formula	symmetry	experimental value	functional	volume [Å³/atom]
orthorhombic GaAlLi₂O₄	C222₁, no. 20	-	PBE	11
orthorhombic CuAg₂Sb	Pmn2₁, no. 31	-	PBEsol	17
orthorhombic Hg₂Zn₂S₃Se	Pmm2, no. 25	-	Stillinger-Weber (force field)	23
rhombohedral BiNaS₂	R3̄m, no. 166	-	optB88-vdW	25
monoclinic IrTeSe	Cm, no. 8	-	r²SCAN	22
tetragonal ZrSiO₄	I4̄m2, no. 119	ZrSiO4 (I41/amd): volume = 10.94 Å³/atom (diffraction)	PBE	12
cubic In₃ScN₄	Pm3̄m, no. 221	-	LAK	13
trigonal InCuNi	P3m1, no. 156	-	PET-OMat-S (machine-learned potential)	14
monoclinic InCl	P2₁/m, no. 11	InCl (P213): volume = 29.56 Å³/atom (diffraction)	PBE	31
trigonal WCs₄SeO₆	P3, no. 143	-	LDA	24
orthorhombic SnCs₂GeBr₄Cl₂	Pmmm, no. 47	-	PBE+D3	36
3R-CuLaO₂	-	volume = 18.10 Å³/atom (diffraction)	r²SCAN	18
triclinic SbI₃Cl₂F₆	P1̄, no. 2	-	SevenNet-0+D3(BJ) (machine-learned potential)	25
monoclinic Al₂Ga₃InAs₂Sb₄	Cm, no. 8	-	MACE-MPA-0 (machine-learned potential)	29
CdInGaO4	R3m	-	PBEsol	13
monoclinic CdMgI₄	C2/m, no. 12	-	PBE+D3(BJ)	35